Computed values

orthorhombic SrCoAl₄ (space group Pmma) by r2SCAN => magnetic moment 0.0 μB per atom
rhombohedral TlBiTe₂ (space group R3m) by r2SCAN => magnetic moment 0.0 μB per atom
triclinic BaSb₂F₁₂ (space group P1̄) by r2SCAN+rVV10 => magnetic moment 0.0 μB per atom
rhombohedral As₂Te₂S (space group R3̄m) by r2SCAN+rVV10 => magnetic moment 0.0 μB per atom
monoclinic Cs₂OTe₂ (space group Cc) by r2SCAN+rVV10 => magnetic moment 0.0 μB per atom
cubic Ba(IO₃)₂ (space group Pa3̄) by r2SCAN => magnetic moment 0.0 μB per atom
cubic V₆IrSi (space group F4₁32) by r2SCAN => magnetic moment 0.0 μB per atom
tetragonal In₄Sn₂RuSi₂O₉ (space group I4/mmm) by r2SCANh => magnetic moment 0.0 μB per atom
rhombohedral MgFe₂PtO₆ (space group R3) by r2SCAN+U => magnetic moment 0.0 μB per atom
hexagonal CuSbTe₂ (space group P6₃mc) by r2SCAN => magnetic moment 0.0 μB per atom
hexagonal Nb₂Mn₃Ni (space group P6₃/mmc) by r2SCAN => magnetic moment 0.0 μB per atom
trigonal LaPr₄Ga (space group P3̄m1) by r2SCAN (remark: 4f moments left out) => magnetic moment 0.0 μB per atom
cubic GdMnNi₄ (space group F4̄3m) by r2SCAN => magnetic moment 0.2 μB per atom
tetragonal LiSrCa₄BiS₂F₁₀ (space group I4mm) by r2SCAN+rVV10 => magnetic moment 0.0 μB per atom
rhombohedral Ca₆Ti₃Ta₅N₁₄ (space group R3̄m) by r2SCAN => magnetic moment 0.0 μB per atom
MgAg3 (space group P63/mmc) by r2SCAN => magnetic moment 0.0 μB per atom
TiNbTe3 (space group Cm) by r2SCAN+D4 => magnetic moment 0.2 μB per atom
Ti5Ni4CuGaGe4 (space group R3m) by HSE06 => magnetic moment 0.0 μB per atom
cubic RuRh₃Al₄ (space group Im3̄m) by r2SCAN => magnetic moment 0.0 μB per atom
monoclinic Cu₂HfTe₃ (space group C2/m) by HSE06 => magnetic moment 0.0 μB per atom
KTa2Co2BiSb2 (space group P3m1) by r2SCAN => magnetic moment 0.0 μB per atom
orthorhombic FeNi₂ (space group Immm) by r2SCAN => magnetic moment 1.4 μB per atom; vs lab value: FeNi2 (alloy, Fm-3m): saturation moment per atom 1.444 μB (2 K, SQUID)
tetragonal Mg₂BiI (space group I4̄2d) by r2SCAN => magnetic moment 0.0 μB per atom
monoclinic Zn₃In₈Sn₃N₁₄ (space group P2₁) by r2SCAN+rVV10 => magnetic moment 0.0 μB per atom
orthorhombic ScMg₃B₈ (space group Fmmm) by r2SCAN => magnetic moment 0.0 μB per atom
hexagonal TiBr₂ (space group P6₃/mmc) by optB86b-vdW => magnetic moment 0.0 μB per atom
orthorhombic CsGa₅Sb₆ (space group Pnn2) by r2SCAN+rVV10 => magnetic moment 0.0 μB per atom
BiCdO2F (space group Pnma) by r2SCAN+rVV10 => magnetic moment 0.0 μB per atom
orthorhombic SrGe₂O₅ (space group Pbam) by HSE06 => magnetic moment 0.0 μB per atom
rhombohedral BiInSe₂ (space group R3̄m) by r2SCAN => magnetic moment 0.0 μB per atom
Cs2Hg2CdSe3S (space group C2/m) by r2SCAN => magnetic moment 0.0 μB per atom
CrB2P4 (space group P63/mmc) by HSE06 => magnetic moment 0.0 μB per atom